Simulation summary

Q: What does PET-OMAD-S (machine-learned potential) give for TiTa₂CN₂ (space group P3̄m1) (remark: without LO-TO splitting)?
A: The highest zone-center phonon is 692 cm-1.

Task: estimate the HSE06 result for In3SnGe2Sb3 (space group R3).
Answer: bulk modulus 36 GPa

Task: estimate the evGW@r2SCAN result for K₄NiSb₂S₈ (space group P1̄).
Answer: calculated smallest direct gap 3.640 eV

Q: What does PBEsol give for intermetallic Nb₃IrPt₂ (space group P4/mmm)?
A: The formation energy is -0.6 eV/atom.

Task: estimate the SevenNet-l3i5 (machine-learned potential) result for TiIrCoAl (space group F-43m).
Answer: bulk modulus 196 GPa

Task: estimate the PBEsol result for intermetallic TiW₂Ga (space group P4/mmm) (remark: without LO-TO splitting).
Answer: highest zone-center phonon 316 cm-1

Task: estimate the r2SCAN result for BaSr₂Lu₄O₉ (barium strontium lutetium oxide) (space group R3).
Answer: volume 16 Å³/atom

Q: What does HSE06 give for B1 BaTe?
A: The calculated band gap is 2.4 eV.

As measured, RhSn2 (I4/mcm) has a volume of 19.37 Å³/atom (diffraction).
Q: What does PBEsol give for intermetallic RhSn₂ (space group I4/mcm)?
A: The volume is 19 Å³/atom.

Task: estimate the PBEsol result for LaHfPt2Ge2 (space group P-3m1).
Answer: density of states within about 0.2 eV of the Fermi level 0.465 states/eV per atom, shear modulus (Hill average) 54.74 GPa, Young's modulus (Hill average) 144.2 GPa, elastic constant C11 254.4 GPa, elastic constant C12 119.9 GPa and elastic constant C13 81.93 GPa

Q: What does r2SCAN give for intermetallic HfTi₄Mn (space group C2/m)?
A: The shortest distance from Hf to its first shell of neighbours is 2.758 Å and the longest distance from Hf to its first shell of neighbours is 3.128 Å.

Task: estimate the r2SCAN result for intermetallic La₂CoSn (space group R3m).
Answer: volume 26 Å³/atom